First-principles data

According to PET-OMat-S (machine-learned potential), LaZn₂GaAs (P4/nmm) has a volume per atom of 20.6 Å³/atom.

At the PET-OMat-S (machine-learned potential) level, TiWC (P3m1) shows an elastic stiffness coefficient c44 of 88.12 GPa, a Poisson's ratio ν_H in the Hill approximation of 0.290, a longitudinal wave speed c_L in a polycrystal of 5.880 km/s, an aggregate shear-wave velocity V_S of 3.195 km/s and a Debye temperature from elastic constants of 455.3 K.

At the HSE06@PBE level, GeSiO4 (Fmmm) (at 4 GPa) shows a calculated smallest direct gap of 6.391 eV.

At the PET-OMAD-S (machine-learned potential) level, Ag₃CuI₄ (R3̄m) (remark: without LO-TO splitting) shows an ω_max(Γ) of 115 cm-1.

According to r²SCAN, Pb2Si6CGe7 (P3m1) (remark: doubtful: it includes the strain energy of another functional's geometry) has an E_f of 0.33 eV atom⁻¹.

At the PBE level, Ag₂TaNbO₆ (R3) (biaxial ε_∥ = +2%, (112̄0) plane) shows a lattice parameter c of 14.26 angstrom, a D_calc of 7.610 g cm⁻³, a mean nearest-neighbour (NN) spacing of 2.017 angstrom, a shortest center-to-vertex distance in the O coordination polyhedron of 1.890 angstrom, a maximum distance from O to its first-shell neighbors of 2.227 angstrom and a strain component in the direction normal to (112̄0) of -1.906 %.

At the vdW-DF-cx level, CdZnS₂ (P3m1) shows a compression modulus of 68 GPa.

At the SevenNet-0 (machine-learned potential) level, Ti₃Fe₅ (Im3̄m) shows a volume per atom of 12.6 Å³/atom.

At the PBE level, ReCrO4 (Immm) (+1.5% uniaxial strain along [001]) shows an a-axis length of 5.629 angstrom, a lattice parameter b of 6.569 angstrom, a lattice parameter c of 6.907 angstrom, a D_calc of 7.860 g cm⁻³, a mean nearest-neighbour (NN) spacing of 1.938 angstrom and a shortest center-to-vertex distance in the Cr coordination polyhedron of 1.913 angstrom.

According to PET-OMat-S (machine-learned potential), InB₃N₂As₂ (R3m) (P = 4 GPa) has a volume per atom of 12.3 Å³/atom.

According to PBE, In₂GaAlAs₄ (R3m) (at the lattice parameters of In₂GaAlP₄) has a CBM effective mass of 0.05 mₑ.

According to PBEsol, Sr₂HfRuO₆ (I4/m) has an E_f of -2.71 eV atom⁻¹.

At the PBEsol level, InGa5N6 (Cm) (+2% uniaxial strain along [001]) shows a directional harmonic mean hole mass ⟨1/m_h*⟩⁻¹ of 0.380 mₑ, a strain-induced change in total energy of 4.448 meV/atom and a stress along the uniaxial loading direction (positive for tension) of 6.098 GPa.

At the revPBE level, InBAs₂ (P4̄m2) shows a volume per atom of 21.2 Å³/atom.

According to PET-OMat-S (machine-learned potential), Mg₂CdZnS₄ (Pm) has an E_f of -1.06 eV atom⁻¹.

At the PBE level, PtAl7 (Cmmm) (on the lattice of NiAl7) (remark: doubtful: the k-mesh, or the interpolation on it, may be too coarse) shows a density of states within about 0.2 eV of the Fermi energy of 0.347 states/eV per atom.

At the LDA level, CSi₂ (P3m1) shows a D_calc of 3.008 g cm⁻³, a mean nearest-neighbour (NN) spacing of 1.926 angstrom, an a-axis length of 3.182 angstrom, a lattice parameter c of 17.17 angstrom and a mean C-site bond distance (CN = 4) of 1.918 angstrom.

According to PW91, NbZrGe₂Si₈ (Amm2) (remark: doubtful: it includes the strain energy of another functional's geometry) has an E_f of 0.05 eV atom⁻¹.

At the optB88-vdW level, SnTe (P6₃/mmc) shows a volume per atom of 34.9 Å³/atom. In experiments on SnTe (Fm-3m), the volume is 31.11 Å³/atom (diffraction).

According to PBEsol, Sr2InTaO6 (Fm-3m) has a calculated smallest direct gap of 4.256 eV. As measured, Sr2InTaO6 (P21/c) has a band gap of 3.84 eV (powder, diffuse reflectance).

At the MACE-MPA-0 (machine-learned potential) level, GeSi₁₁ (Pmm2) (uniaxial strain ∥ [010]: +3%, transverse dimensions constant) (remark: without LO-TO splitting) shows an ω_max(Γ) of 407 cm-1.

At the PET-OMAD-S (machine-learned potential) level, PtZnAl₄ (I422) (-1.6% [001] uniaxial strain) shows a strain-induced change in total energy of 1.699 meV/atom and a stress along the uniaxial loading direction (positive for tension) of -2.271 GPa.

At the vdW-DF level, C15 ZrV2 (Fd-3m) shows a calculated energy band gap of 0.00 eV. In the lab, ZrV2 (Fd-3m) shows a band gap of 0 eV (a metal, no gap).

According to PBE, Ca₂TiNbO₆ (P4/mmm) (remark: doubtful: it includes the strain energy of another functional's geometry) has an E_f of -2.90 eV atom⁻¹.